formula; space group; system; lab value; functional; remark; result
ScAlO3; #161; -; -; DFT-PBEsol; -; formation energy per atom -3.3 eV per atom
LiTaOF4; P4/n; -; -; DFT-r2SCAN; -; "crystallographic density Dx 5.01 g cm⁻³; energy relative to the most stable decomposition products 12 meV per atom; cohesive energy 5.65 eV per atom"
Sc2SCl2; P-3m1; wavelength: 633, thickness: 10; -; PBEsol, from the optical spectrum; -; intraband plasma frequency 3.37 eV
chalcopyrite CaGeN2; -; -; -; G0W0 from r²SCAN; -; "min. Eg^dir (G0W0, r2SCAN start) 4.33 eV; difference between the direct and fundamental band gaps (G0W0 from r2SCAN) 0.00 eV"
LiCaLaCl6; #143; -; -; r²SCAN+rVV10; without LO-TO splitting; maximum zone-center phonon frequency (no LO-TO splitting) 255 cm^-1
ZrCu2Zn; #225; -; -; r²SCAN+rVV10; -; formation energy per atom -0.2 eV per atom
AgAuAl2Se4; #82; -; -; DFT-HSE06; -; calculated direct band gap 1.69 eV
KSbF6; #132; -; KSbF6 (cubic, Ia-3): density 3.457 g/cm³; r²SCAN+rVV10; -; "crystallographic density Dx 3.55 g cm⁻³; cohesive energy 3.93 eV per atom"
Mg2Pt4Si; #123; -; -; DFT-r2SCAN; -; "crystallographic density Dx 13.11 g cm⁻³; cohesive energy 5.21 eV per atom; D(EF) 0.251 per eV per atom"
Ti2PH2; #164; -; -; PBEsol with the coupling to phonons; -; Sommerfeld constant γ 6.67 mJ/(mol K²)
CaBiI; #63; -; -; r²SCAN, from the optical spectrum; -; intraband plasma frequency 4.99 eV
HoAg2In; #225; -; volume 20.47 Å³/atom (diffraction); DFT-r2SCAN; -; atomic volume 21 Å³ per atom
K3BiO4; #31; -; -; a learned potential, harmonic, on a structure that the potential relaxed and DFT didn't; -; "MLIP-predicted lowest ω_opt(Γ) (< 0 if imaginary) 42 cm^-1; highest Γ-point phonon frequency without LO-TO splitting (machine-learning potential) 645 cm^-1; lowest vibrational wavenumber among modes that double the unit cell (machine-learned force field, negative when imaginary) 19 cm^-1; wavenumber of the largest imaginary mode from a machine-learned force field (written as negative, 0 if absent) 0 cm^-1; highest phonon frequency from a machine-learned interatomic potential 658 cm^-1; mean phonon frequency ⟨ω⟩ (MLIP) 239 cm^-1"
LaMgAu3In3; #25; element: La; -; a learned potential, harmonic, on a structure that the potential relaxed and DFT didn't; -; "MLIP-predicted lowest ω_opt(Γ) (< 0 if imaginary) 41 cm^-1; highest Γ-point phonon frequency without LO-TO splitting (machine-learning potential) 252 cm^-1; lowest vibrational wavenumber among modes that double the unit cell (machine-learned force field, negative when imaginary) 25 cm^-1; wavenumber of the largest imaginary mode from a machine-learned force field (written as negative, 0 if absent) 0 cm^-1; highest phonon frequency from a machine-learned interatomic potential 256 cm^-1; mean phonon frequency ⟨ω⟩ (MLIP) 114 cm^-1"
La2Ge2Br; #141; -; -; DFT-r2SCAN; -; net magnetic moment μ 0.0 μB per atom
BaMg2Pd; #63; -; -; DFT-r2SCAN; -; "bandwidth of hyperbolic dispersion 0.00 eV; chroma 8; lightness L* 80; a* 0.00; CIELAB yellow-blue coordinate b* 8; minimum ħω_p over polarizations 2.92 eV"
natrite (Na2CO3); -; -; density 2.5 g/cm³ (powder, 298 K, approximate value), cohesive energy 2809.5 kJ/mol (298 K); DFT-r2SCAN; -; "crystallographic density Dx 2.61 g cm⁻³; energy relative to the most stable decomposition products -234 meV per atom; cohesive energy 4.92 eV per atom"
Y3TcRu2; #164; -; -; DFT-r2SCAN; -; formation energy per atom -0.1 eV per atom
LiMgPtSb; #216; -; -; DFT-r2SCAN; -; net magnetic moment μ 0.0 μB per atom
GaTeBr; #58; -; GaTeBr (phase not stated): density 4.83 g/cm³; r²SCAN+D4; -; "crystallographic density Dx 4.90 g cm⁻³; energy relative to the most stable decomposition products -48 meV per atom"
MgN6; #176; -; -; DFT-PBEsol; -; atomic volume 14 Å³ per atom
CsAlGeSe4; #82; -; -; r²SCAN+rVV10; -; net magnetic moment μ 0.0 μB per atom
RbNbBr6; #82; temperature: 600, doping: 21; -; scattering in proportion to the density of states in r²SCAN with spin-orbit coupling; -; "thermopower at 600 K for electron doping of 10²¹ cm⁻³ in the DOS scattering model -140 uV/K; S (p-type, 10²¹ cm⁻³, 600 K, 1/τ ∝ DOS) 118 uV/K"
BaGeF6; R-3m; -; -; DFT-HSE06; -; calculated electronic band gap 8.6 eV